Task: estimate the SevenNet-l3i5 (machine-learned potential) result for Al2InAs3 (P3m1, #156) (+1.6% uniaxial strain along [0001]).
Answer: wavenumber of the lowest-lying optical phonon at the Brillouin zone centre (negative if imaginary) 52.44 cm-1

Q: What does MACE-MPA-0 (machine-learned potential) give for FeZrH2 (Cmmm, #65)?
A: The wavenumber of the lowest-lying optical phonon at the Brillouin zone centre (negative if imaginary) is -224.8 cm-1.

Task: estimate the PET-MAD-S 1.6 (machine-learned potential) result for PbLi2 (Fm-3m, #225).
Answer: wavenumber of the lowest-lying optical phonon at the Brillouin zone centre (negative if imaginary) 252.9 cm-1

Q: What does SCAN give for Nb3TaC2N2 (I4/mmm, #139) (-1.5% biaxial strain in the (001) plane)?
A: The near-Fermi-level density of states (DOS, window half-width ≈ 0.2 eV) is 0.384 states/eV per atom.

Q: What does MACE-MPA-0 (machine-learned potential) give for ordered Hf0.375Zr0.625N (P-6m2, #187) (P-6m2 order with 38% unlike pairs)?
A: The formation energy from the elements is -1.7 eV per atom.

Task: estimate the LDA (VWN) result for TiNbCN (Cm).
Answer: near-Fermi-level density of states (DOS, window half-width ≈ 0.4 eV) 0.343 states/eV per atom

Q: What does PBEsol give for Hf2ZrSiO8 (R3m)?
A: The density is 8.384 g/cc, the average nearest-neighbor distance is 2.042 Å, the lattice parameter a is 3.544 Å, the cell length c is 33.01 Å and the Si-site bond length averaged over the 8 nearest neighbours is 2.018 Å.

Q: What does TPSS give for rock-salt ScN (Fm-3m) (-1.5% biaxial strain in the (001) plane)?
A: The V/N is 11 Å3/atom.
In experiments on unstrained ScN (Fm-3m), the volume is 10.94 Å³/atom (diffraction).

Q: What does r²SCAN give for TiHfZrSr3O9 (Amm2, #38)?
A: The lattice parameter a is 4.065 Å, the b lattice parameter is 5.732 Å, the cell length c is 17.25 Å, the density is 5.987 g/cc, the average nearest-neighbor distance is 2.135 Å and the shortest Ti nearest-neighbour distance is 1.937 Å.

Q: What does GLLB-SC give for TiHfSi2O8 (Pmmm, #47)?
A: The directional harmonic mean hole mass ⟨1/mh*⟩⁻¹ is 2.416 mₑ.

Task: estimate the PBE result for Hf2ScNaO6 (I-42m, #121).
Answer: lattice parameter a 5.544 Å, cell length c 8.246 Å, density 6.827 g/cc, average nearest-neighbor distance 2.153 Å, shortest Sc nearest-neighbour distance 2.151 Å and longest Sc–X distance (X = first-shell neighbor) 2.151 Å

Q: What does PBE give for SnTiPb2O6 (Pmm2, #25) (+1.5% biaxial strain in the (010) plane, other dimensions held)?
A: The directional harmonic mean hole mass ⟨1/mh*⟩⁻¹ is 0.642 mₑ, the strain energy is 3.452 meV/atom and the average in-plane normal stress (+ tensile, − compressive) is 2.938 GPa.

Q: What does PBE give for In4Te3S (Cmmm) (+1.6% biaxial strain in the (001) plane)?
A: The lattice parameter a is 7.229 Å, the b lattice parameter is 12.31 Å, the cell length c is 11.85 Å, the density is 5.506 g/cc, the average nearest-neighbor distance is 2.954 Å and the shortest In nearest-neighbour distance is 2.536 Å.

Task: estimate the revPBE result for Zr2LaNaO6 (Imm2, #44) (+5.4% shear strain between [010] and [001]).
Answer: calculated band gap Eg 3.5 eV

Q: What does PBEsol give for NiPt (P4/nmm, #129) (remark: doubtful: it includes the strain energy of another functional's geometry)?
A: The formation energy from the elements is 0.0 eV per atom.
In experiments on NiPt (P4/mmm), the formation enthalpy is -19 kJ/mol (298 K, calorimetry).

Task: estimate the PW91 result for Al2GaScN4 (P3m1, #156).
Answer: calculated smallest direct gap 2.831 eV

Task: estimate the vdW-DF result for ordered CuIn0.5Al1.5 (Fmm2, #42).
Answer: near-Fermi-level density of states (DOS, window half-width ≈ 0.2 eV) 0.380 states/eV per atom

Task: estimate the PBEsol result for SiGe2C (R3m, #160).
Answer: formation energy from the elements 0.5 eV per atom

Q: What does vdW-DF-cx give for Pb2Si2Se3Te3 (Cm) (remark: doubtful: it includes the strain energy of another functional's geometry)?
A: The formation energy from the elements is -0.1 eV per atom.

Q: What does GW (G0W0 from LDA) give for TiO2 (P42/nmc, #137) (on the lattice of ZrO2)?
A: The calculated smallest direct gap is 3.104 eV.
When unstrained TiO2 (anatase, I41/amd) is measured, the smallest direct gap is 3.98 eV (experiment quoted from earlier work).

Q: What does MEAM (force field) give for hexagonal close-packed Ir (at 5 GPa)?
A: The wavenumber of the lowest-lying optical phonon at the Brillouin zone centre (negative if imaginary) is 146.8 cm-1.

Task: estimate the revPBE result for TaMn (Pmmn, #59) (remark: not the ground state).
Answer: net magnetic moment μ 1.2 μB/atom

Q: What does HSE06@PBE give for ordered W0.75Mo0.25Se2 (Pmm2, #25) (+1.6% uniaxial strain along [100])?
A: The calculated smallest direct gap is 1.588 eV.

Q: What does PBEsol give for WNbO5 (Pmc21, #26)?
A: The V/N is 17 Å3/atom.

Q: What does PBE give for rock-salt CdS?
A: The ν_VRH is 0.298, the longitudinal acoustic velocity (polycrystalline average) is 4.513 km/s, the vt (polycrystal) is 2.422 km/s and the θD from the mean sound velocity is 292.6 K.
In the lab, CdS (P63mc) shows a longitudinal speed of sound of 4.5 km/s (300 K) and a Debye temperature of 219 K. In the lab, CdS (hexagonal, P63mc) shows a Poisson's ratio of 0.38 (293 K, polycrystal average from single-crystal data). In the lab, CdS (hexagonal, point group 6mm, P63mc) shows a transverse speed of sound of 1800 m/s (single crystal, shear mode).

Q: What does SCAN give for In5BN6 (P31m)?
A: The V/N is 13 Å3/atom.

Q: What does PBEsol give for Sn2LaGe2 (P-3m1, #164)?
A: The density is 6.690 g/cc, the average nearest-neighbor distance is 2.835 Å, the lattice parameter a is 4.798 Å, the cell length c is 6.494 Å and the Sn-site bond length averaged over the 4 nearest neighbours is 2.803 Å.

Q: What does r²SCAN give for VLa4NaO8 (Cmmm, #65)?
A: The largest local spin magnetic moment μ_spin is 1.720 μB.

Task: estimate the PBEsol result for CeLaH6 (R-3m, #166).
Answer: formation energy from the elements -0.6 eV per atom

Q: What does PBE give for cubic double perovskite AlSr2SbO6?
A: The V/N is 12 Å3/atom.

Task: estimate the rev-vdW-DF2 result for H2NiO2 (P-3m1, #164) (+1.5% biaxial strain in the (0001) plane).
Answer: V/N 8 Å3/atom
Experimentally, unstrained H2NiO2 (P-3m1) has a volume of 7.80 Å³/atom (293 K, diffraction).

Q: What does SevenNet-0 (machine-learned potential) give for Co3NiPt (P3m1, #156)?
A: The elastic constant C44 is 42.56 GPa, the ν_VRH is 0.423, the longitudinal acoustic velocity (polycrystalline average) is 4.463 km/s, the vt (polycrystal) is 1.631 km/s and the θD from the mean sound velocity is 234.6 K.